Simulation summary

At the HSE06 level, Sr₂P₂O₇ (C2/m) shows a calculated band gap Eg of 6.74 eV. According to HISS, In3GaSe4 (R3m) (-1.5% biaxial strain in the (0001) plane) has a calculated band gap Eg of 1.79 eV. At the PBEsol+DMFT level, TaNb₂N₃ (P31m) shows a calculated band gap Eg of 0.00 eV. According to HSE06, orthorhombic LaLuO₃ (under uniaxial strain of -1% in the [100] direction) has a calculated band gap Eg of 6.33 eV. When unstrained LaLuO3 (perovskite, Pnma) is measured, the optical gap is 5.6 eV. According to SCAN, Mg₃Nb₂O₈ (C2/m) (under uniaxial strain of -1.5% in the [001] direction) has a calculated band gap Eg of 4.93 eV. According to HSE06, TaWMo₂N₄ (Amm2) has a calculated band gap Eg of 0.00 eV. At the PBEsol+SOC level, CrB-type YSi ((100)-plane biaxial strain: +1.5%) shows a calculated band gap Eg of 0.00 eV. Experimentally, unstrained YSi (Cmcm) has a band gap of 0 eV (metallic, no gap). At the HISS level, ZrAgAl (I4mm) shows a calculated band gap Eg of 0.00 eV. At the RS-DDH level, CaCu₂SiS₄ (I4̄2m) (under uniaxial strain of +0.8% in the [100] direction) shows a calculated band gap Eg of 3.14 eV. According to HSE06, TaRh₅ (P6̄2m) has a calculated band gap Eg of 0.00 eV. According to HISS, NaAlSe₂ (C2/c) has a calculated band gap Eg of 4.07 eV. At the evGW@r2SCAN level, MgZn3O2S2 (Pmm2) shows a calculated band gap Eg of 2.93 eV. At the PBEsol+U level, Ba₂CrTaO₆ (Fm3̄m) (remark: not the ground state) shows a calculated band gap Eg of 2.57 eV. According to MGGAC, SrLaZnNbO₆ (P1) (lattice parameters set to BaLaZnNbO₆ values) has a calculated band gap Eg of 3.85 eV. At the AM05 level, ordered Ba₀.₅Sr₀.₅Si₂ (F4̄3m) (lattice parameters set to BaSrAl₄ values) (remark: doubtful: the gap is so narrow that the bands may be crossed or inverted) shows a calculated band gap Eg of 0.10 eV. According to r2SCAN, Cd2Sn2S3Se (Cm) has a calculated band gap Eg of 1.28 eV. According to SOGGA11-X, TiSnS₄ (I4̄) has a calculated band gap Eg of 3.83 eV. According to optB86b-vdW, ordered In₀.₂Al₀.₈Sb (I4̄m2) ((001)-plane biaxial strain: -0.8%) has a calculated band gap Eg of 1.01 eV. According to GW (G0W0 from HSE06), MgO has a calculated band gap Eg of 7.96 eV. In the lab, it shows a band gap of 7.8 eV. At the r2SCAN+D3(BJ) level, InAl₃PSb₃ (R3m) shows a calculated band gap Eg of 0.67 eV. At the RS-DDH level, LuNbO4 (C2/c) (on the lattice of BiNbO4) shows a calculated band gap Eg of 5.71 eV. According to TASK, Cs2CdCl3I (I4mm) has a calculated band gap Eg of 4.09 eV. At the HSE03+SOC level, ordered Rb₂S₀.₅Se₀.₅ (P4/mmm) ((001)-plane biaxial strain: +0.5%) shows a calculated band gap Eg of 2.49 eV. According to B3LYP, Si₃Ge₂Sn (I4̄m2) (uniaxial ε_[001] = +2.4%, ε⊥ = 0) has a calculated band gap Eg of 1.36 eV. According to HSE06, In₃AlN₂Sb₂ (Cm) has a calculated band gap Eg of 0.00 eV. According to vdW-DF, Cu2MgSnSSe3 (Cm) has a calculated band gap Eg of 0.17 eV. According to HISS, Cu₂SnSiS₄ (I4̄2m) (lattice parameters set to Cu₂CoSiS₄ values) (remark: doubtful) has a calculated band gap Eg of 0.21 eV. At the optB88-vdW level, Ba₂MgRh (R3m) shows a calculated band gap Eg of 0.00 eV. At the HSE06 level, Cd₂SnSiAs₄ (I4̄) shows a calculated band gap Eg of 0.83 eV. According to r2SCAN, SrMgS₂O₈ (R3̄) (+3% equibiaxial strain in (0001), other strain components zero) has a calculated band gap Eg of 6.65 eV. According to r2SCAN, TiNb₂Al (P4₂/mmc) has a calculated band gap Eg of 0.00 eV. At the HSE06 level, CaLaInSn (F4̄3m) shows a calculated band gap Eg of 0.00 eV.